DFT results

Task: estimate the r²SCAN+rVV10 result for KNa2GdBr6 [R3].
Answer: opposite-spin valence band edge below the VBM 0.10 eV and opposite-spin conduction band edge above the CBM 1.17 eV

Q: What does r2SCAN give for tetragonal intermetallic Fe4NiPt4 [I4/mmm, no. 139]?
A: The n(Fe 3d) per atom summed over filled states is 6.6, the band center ε_3d − E_F of occupied Fe states is -3.42 eV, the n(Ni 3d) per atom summed over filled states is 8.8, the band center ε_3d − E_F of occupied Ni states is -2.17 eV, the n(Pt 5d) per atom summed over filled states is 9.0 and the band center ε_5d − E_F of occupied Pt states is -3.90 eV.

Task: estimate the r2SCAN result for hexagonal scandium rhodium gallium germanide (Sc3Rh2Ga3Ge) [P-62m, no. 189].
Answer: ρ × λ (worst axis) 16.7 ×10⁻¹⁶ Ω m²

Q: What does r²SCAN+U+rVV10 give for monoclinic cesium magnesium titanium bromide (CsMgTiBr6) [C2, no. 5]?
A: The saturation magnetization is 0.036 T.

Q: What does r²SCAN+rVV10 give for monoclinic barium copper thorium selenide (Ba2Cu2ThSe5) [C2/m, no. 12]?
A: The Pugh ratio (K/G) is 1.80, the v_l is 3.65 km s⁻¹, the transverse acoustic velocity is 2.06 km s⁻¹, the Debye velocity is 2.29 km s⁻¹, the θ_D is 229 K and the theoretical minimum κ_L is 0.49 W/mK.

Task: estimate the r²SCAN+rVV10 result for orthorhombic NiSCl [Pmmn, no. 59].
Answer: magnetization M 0.00 μB per atom

Task: estimate the r²SCAN shifted to the HSE06 gap result for rhombohedral Y3Mg2Sb3O14 [R-3m, no. 166].
Answer: index of refraction at 589 nm for light polarized perpendicular to the c-axis 1.91 and index of refraction for c-polarized light (589 nm) 1.93

Q: What does r2SCAN give for trigonal lithium barium scandium fluoride (LiBaScF6) [P-31c, no. 163]?
A: The hull distance is 39 meV per atom, the cohesive energy (E_coh) is 5.43 eV atom⁻¹ and the ρ is 3.63 g/cm^3.

Task: estimate the r²SCAN+rVV10 result for tetragonal thallium silver aluminum selenide (TlAg2AlSe4) [I-4, no. 82].
Answer: hole effective mass in the ab plane 1.1 m₀ and c-axis hole effective mass 1.0 m₀

Q: What does r2SCAN give for SrTiPd6 [P4/mmm]?
A: The 450 nm reflectance is 53 %, the 550 nm reflectance is 54 %, the 633 nm reflectance is 63 % and the 650 nm reflectance is 64 %.

Task: estimate the r²SCAN+rVV10 shifted to the HSE06 gap result for trigonal rubidium silver zirconium bromide (RbAgZrBr6) [P-31c, no. 163].
Answer: optical absorption edge at 1 μm⁻¹ (direct transitions only) 3.17 eV, calculated energy difference ΔE (absorption onset minus band gap) 0.01 eV, optical absorption edge at 10 μm⁻¹ (direct transitions only) 3.33 eV, direct contribution to the absorption coefficient at 589 nm 0.00 per μm and η_max of an ideal 0.5 μm thick solar cell (direct transitions only) 2.7 %

Task: estimate the r²SCAN+rVV10 result for C11H8N2S [P21].
Answer: bulk modulus 11 GPa

Q: What does r2SCAN give for orthorhombic lithium niobium oxide (LiNbO3) [Pbcm, no. 57]?
A: The E_f is -2.77 eV atom⁻¹.
Measurements on LiNbO3 (rhombohedral, R3c) find a formation enthalpy of -1342 kJ/mol (powder, 298 K, oxide melt solution calorimetry with thermochemical cycle).

Q: What does r2SCAN give for monoclinic sodium ruthenium niobium oxide (Na2RuNbO6) [P21/c, no. 14]?
A: The E_f is -2.06 eV atom⁻¹.

Q: What does HSE06 give for monoclinic Ag2In2SiS6 [Cc, no. 9]?
A: The calculated E_g^dir is 2.12 eV and the calculated electronic band gap E_g with SOC included is 2.11 eV.
When it is measured, the band gap is 2.41 eV (monoclinic) and the band gap is 2.0 eV (monoclinic).

Task: estimate the r2SCAN result for monoclinic intermetallic ZnIn [P21/m, no. 11].
Answer: electric field gradient V_zz at Zn 2.81 ×10²¹ V/m², Zn-site field-gradient asymmetry parameter 0.46, size of the Zn NMR quadrupolar coupling C_Q 8.30 MHz, maximum zinc nuclear quadrupole resonance (NQR) frequency 2.40 MHz, electric field gradient V_zz at In -8.80 ×10²¹ V/m² and In-site field-gradient asymmetry parameter 0.59

Q: What does r²SCAN+rVV10 give for monoclinic intermetallic Cs2TlBi [P21/m, no. 11]?
A: The hull distance is 33 meV per atom, the cohesive energy (E_coh) is 2.04 eV atom⁻¹, the ρ is 5.67 g/cm^3 and the SOC-corrected formation energy is -0.456 eV atom⁻¹.

Task: estimate the r2SCAN result for rhombohedral intermetallic VMo7 [R-3m, no. 166].
Answer: σ_abs/V for a small spherical nanoparticle in water at λ = 400–700 nm 9.4 μm²/μm³ and σ_abs/V for a small spherical nanoparticle in water at λ = 700–1350 nm 3.9 μm²/μm³

Task: estimate the r2SCAN result for tetragonal scandium iron ruthenium carbide (ScFe2RuC) [P4/mmm, no. 123].
Answer: maximum sphere-projected spin moment 2.00 Bohr magnetons and energy of the most stable non-altermagnetic spin configuration with respect to the most stable altermagnetic one -163 meV per magnetic atom

Q: What does r2SCAN give for Ag6CrF12 [R-3]?
A: The electric field gradient V_zz at Ag is 4.38 ×10²¹ V/m², the Ag-site field-gradient asymmetry parameter is 0.39, the electric field gradient V_zz at Cr is 0.35 ×10²¹ V/m², the Cr-site field-gradient asymmetry parameter is 0.00, the size of the Cr NMR quadrupolar coupling C_Q is 1.28 MHz and the maximum chromium nuclear quadrupole resonance (NQR) frequency is 0.638 MHz.

Q: What does r2SCAN give for monoclinic NaLiSiAs2 [C2/m, no. 12]?
A: The ΔE(VB1–VB2) is 0.43 eV.

Q: What does r2SCAN give for orthorhombic intermetallic TiNbCr [Imma, no. 74]?
A: The bulk modulus is 118 GPa.

Q: What does r2SCAN give for hexagonal technetium carbide (Tc2C) [P63/mmc, no. 194]?
A: The σ_abs/V for a small spherical nanoparticle in water at λ = 400–700 nm is 5.7 μm²/μm³ and the σ_abs/V for a small spherical nanoparticle in water at λ = 700–1350 nm is 3.5 μm²/μm³.

Task: estimate the r²SCAN+U result for Li2CuFeO4 [P2/m].
Answer: E_f -1.58 eV atom⁻¹